| crystal | space group | case | theory | remark | result | measured |
|---|---|---|---|---|---|---|
| Hf₂VTe₆ | C2/m | - | rev-vdW-DF2 | - | mean atomic volume 29.2 A^3/atom | - |
| Sb₃TeS₂ | P3̄m1 | - | M11 | - | calculated E_g (direct) 3.252 eV | - |
| C₅₄H₅₈Si₂ | P1̄ | - | HSE06+D3(BJ) | doubtful | hole effective mass (harmonic mean over directions) 1.564 m_e | - |
| C₄H₆AuF₆N₂P | Pa3̄ | +1% uniaxial strain along [110] | r2SCAN+D3(BJ) | - | uniaxial stress (tension positive) 0.133 GPa | - |
| TiNb₂Ru₄Al | R3̄m | -2% biaxial strain in the (0001) plane | r2SCAN+D3(BJ)-ATM | - | mean atomic volume 14.4 A^3/atom | - |
| Ta₂Mo₅ | C2/m | - | RPA@r2SCAN | - | ΔH_f -0.14 eV atom⁻¹ | - |
| rock salt aluminum nitride | - | - | rSCAN | - | mean atomic volume 8.2 A^3/atom | AlN (P63mc): volume 10.43 Å³/atom (diffraction) |
| In4Ga3P6Sb | R3m | - | HSE06 | - | mean atomic volume 24.6 A^3/atom | - |
| Mg₃SeTe₂ | P3̄m1 | - | PBEsol | - | D_calc 4.727 g/cm^3; mean nearest-neighbor separation 2.858 angstrom; cell length a 4.071 angstrom; c-axis length 9.965 angstrom; first-shell ⟨d⟩ at the Mg site 2.858 angstrom | - |
| Ag5FI4 | I4/mmm | - | PET-MAD-S 1.6+D3(BJ) (machine-learned potential) | - | ΔH_f -0.50 eV atom⁻¹ | - |
| HfPdCu | I4mm | - | PET-OMat-S (machine-learned potential) | - | isotropic shear modulus μ (Hill approximation) 57.15 GPa; Young's modulus (Voigt–Reuss–Hill average) 151.9 GPa; stiffness matrix element C11 185.9 GPa; stiffness matrix element C12 138.0 GPa; stiffness matrix element C13 103.2 GPa; stiffness matrix element C33 276.5 GPa | - |
| C7H8As2O2 | Cc | - | rVV10 | - | mean atomic volume 10.9 A^3/atom | - |
| SrMg₂NiF₈ | P2/m | spins up-up-down | LDA+U | - | largest single-site spin moment (m_max) 1.812 μB; magnetic energy difference E − E(FM start) -0.196 meV per Ni atom | - |
| Pd₈Cu | I4/mmm | - | MACE-MPA-0 (machine-learned potential) | - | stiffness matrix element C44 76.98 GPa; Hill-averaged Poisson ratio 0.348; polycrystalline longitudinal elastic wave velocity v_l 4.325 km s⁻¹; v_t (polycrystal) 2.086 km s⁻¹; θ_D^el 282.1 K | - |
| Ti₃Cr₃C₄ | P3m1 | - | PET-OMat-S (machine-learned potential) | - | lowest Γ-point phonon frequency excluding acoustic modes (imaginary reported as negative) -66.01 cm-1 | - |
| Nb₂PtCo₃ | R3̄m | - | PBEsol | - | DOS near E_F (about ±0.2 eV) 1.488 states/eV per atom | - |